r²SCAN0 predicts that monoclinic Mg₃Sn₄GeO₈ in Pm, no. 6 (at p = 6 GPa) has a calculated smallest direct gap of 1.711 eV.

r²SCAN+D3(BJ) predicts that CrSeSO8 in Cm has a largest spin moment on one atom of 2.242 μB.

DFT (r2SCAN) gives orthorhombic Au₃AgIn₃Bi₂ in C222₁, no. 20 (at the lattice parameters of Au₃AgIn₃Sb₂) (remark: doubtful: the result may have an error that comes from the set-up or the analysis) a mean distance from the Bi site to its first shell of neighbours of 3.075 Å.

hybrid DFT (HSE06) predicts that MgHfNi4 in F-43m has a bulk modulus of 165 GPa.

DFT (LDA) predicts that Ge2PbS3 in P-3m1 has a formation energy of -0.50 eV per atom.

hybrid DFT (HSE06) predicts that rhombohedral Sc₂Y₂GaN₅ in R-3m, no. 166 (at the lattice parameters of Sc₂In₂GaN₅) has a bulk modulus of 258 GPa.

optB88-vdW predicts that trigonal SrMg₂Te₃ in P-3m1, no. 164 has a volume of 30.4 Å³ per atom.

DFT (r2SCAN) gives rhombohedral Hf₂Si₆C₇Ge in R3m, no. 160 a formation energy of -0.08 eV per atom.

rev-vdW-DF2 predicts that Se in C2/c (+1% biaxial strain in the (001) plane) has a calculated band gap of 0.67 eV. In the lab, unstrained Se (P3121) shows a band gap of 1.85 eV (300 K).

hybrid DFT (HSE06) predicts that tetragonal PdNiSi in P4/nmm, no. 129 has an elastic constant C33 of 361.1 GPa, an elastic constant C44 of 92.96 GPa, a Poisson's ratio (Hill average) of 0.323, a longitudinal speed of sound in a polycrystal of 6.021 km/s, a transverse speed of sound in a polycrystal of 3.079 km/s and an elastic Debye temperature of 443.0 K.

DFT (PBEsol) predicts that tetragonal AgCrRh₂ in P4/mmm, no. 123 (at the lattice parameters of MgCrRh₂) (remark: doubtful: a control may not isolate what it is meant to, or may not be quite as described) has an elastic constant C11 of 193.9 GPa, an elastic constant C12 of 245.1 GPa, an elastic constant C13 of 209.5 GPa, an elastic constant C33 of 229.9 GPa and an elastic constant C44 of 121.3 GPa.

DFT (PBEsol) gives tetragonal PbSnO₃ in P4/mbm, no. 127 a median energy of the optical transitions of 5.987 eV.

WC gives monoclinic TiVN₂ in C2/m, no. 12 (ε_[001] = -0.75%, uniaxial) a density of states within about 0.2 eV of the Fermi level of 0.368 states/eV per atom, an energy relative to the unstrained cell of 0.696 meV/atom and a uniaxial stress, positive in tension of -3.203 GPa.

DFT (PBEsol) predicts that rhombohedral HgInPSe in R3m, no. 160 has a volume of 27.0 Å³ per atom.

DFT (r2SCAN) predicts that tetragonal Rb₂MoOCl₅ in I4mm, no. 107 ((110)-plane biaxial strain: -1%) has a magnetic moment of 0.11 μB per atom.

PET-MAD-S 1.6 (machine-learned potential) gives rhombohedral AgSn in R-3m, no. 166 a volume of 21.8 Å³ per atom.

DFT (r2SCAN) gives tetragonal Cl in I4/mmm, no. 139 a density of states within about 0.2 eV of the Fermi level of 0.407 states/eV per atom and a mean Fermi velocity of 12.17 10⁵ m/s.

hybrid DFT (HSE06) gives tetragonal InGa₂AlSb₄ in P-42m, no. 111 a volume of 30.5 Å³ per atom.

DFT (PBEsol) predicts that tetragonal Sc₄InN₅ in I4/m, no. 87 has a formation energy of -1.62 eV per atom.

DFT (r2SCAN) gives monoclinic AlGaS₂Se in Cm, no. 8 a density of 3.484 g/cm³, a mean distance to the nearest neighbour of 2.304 Å, a lattice constant a of 12.64 Å, a lattice constant b of 3.698 Å, a lattice constant c of 5.403 Å and a β of the conventional cell of 115.2 °.

PET-OMat-S (machine-learned potential) gives rhombohedral Li₂MgCdN₂ in R3m, no. 160 (remark: without LO-TO splitting) a highest zone-center phonon of 520 cm⁻¹.

hybrid DFT (HSE06) gives tetragonal Ca₄Bi₂O in I4/mmm, no. 139 a calculated smallest direct gap of 1.813 eV.

r²SCAN+D3(BJ) predicts that triclinic TiSOCl₆ in P-1, no. 2 (at p = 1 GPa) has a lattice constant a of 5.965 Å, a lattice constant b of 7.398 Å, a lattice constant c of 10.57 Å, a density of 2.508 g/cm³, a mean distance to the nearest neighbour of 2.031 Å and a shortest distance from Ti to its first shell of neighbours of 2.183 Å. In experiments on TiSOCl6 (P-1), a = 6.179, b = 7.675, c = 10.714 Å (140 K, X-ray diffraction, on the paper's own axes).

hybrid DFT (HSE06) gives orthorhombic Ga₂AlN₃ in F222, no. 22 a density of 5.229 g/cm³ and a mean distance to the nearest neighbour of 1.919 Å.

PBE+U predicts that orthorhombic Ba₂CaV₂O₇ in Cmc2₁, no. 36 has a formation energy of -2.92 eV per atom.

hybrid DFT (HSE06) predicts that zincblende BeS ((001)-plane biaxial strain: -1%) has a density of 2.420 g/cm³, a mean distance to the nearest neighbour of 2.092 Å, a shortest distance from S to its first shell of neighbours of 2.092 Å, a longest distance from S to its first shell of neighbours of 2.092 Å and a strain normal to the (001) plane of 0.761 %. As measured, unstrained BeS (cubic, F-43m) has a density of 2.36 g/cm³ (298 K).

SevenNet-0 (machine-learned potential) gives TaSi3C4 in Amm2 a formation energy of -0.16 eV per atom.

TASK predicts that rhombohedral ZnAl₄As₄S in R3m, no. 160 ((0001)-plane biaxial strain: -2.4%) has a hole mass (harmonic mean over directions) of 0.393 m_e.

DFT (PBEsol) predicts that HfZrVS6 in P3m1 has a largest spin moment on one atom of 1.404 μB.

HSE06+D3(BJ) predicts that trigonal TaW₃SSe₇ in P3m1, no. 156 (remark: doubtful: it includes the strain energy of another functional's geometry) has a formation energy of -0.71 eV per atom.

HISS gives orthorhombic K₂CuC₂O₆ in Fdd2, no. 43 (at p = 9 GPa) a magnetic moment of 0.09 μB per atom.

DFT (r2SCAN) gives monoclinic PbCd₂S₃ in C2/c, no. 15 a hole mass (harmonic mean over directions) of 0.335 m_e.